Calculated properties

Task: estimate the DFT-PBE result for the (11-20) face of intermetallic MnVBi2 (No. 164) (4.2 Å thick layer).
Answer: net spin moment 1.50 Bohr magnetons per atom

Q: What does DFT-PBE give for Co2Pd (P-3m1)?
A: The net spin moment is 1.28 Bohr magnetons per atom.

Q: What does DFT (LDA) give for Heusler Ni2MnSn (Fm-3m)?
A: The net spin moment is 1.01 Bohr magnetons per atom.
As measured, it has a saturation moment per atom of 1 μB (L2_1 Heusler, 3 K, SQUID M(H) extrapolated from 7 T).

Task: estimate the DFT-PBE result for B2 CrFe.
Answer: net spin moment 0.95 Bohr magnetons per atom
In the lab, Fe0.5Cr0.5 (alloy, Im-3m) shows a saturation moment per atom of 0.93 μB (saturation magnetisation at 0 K).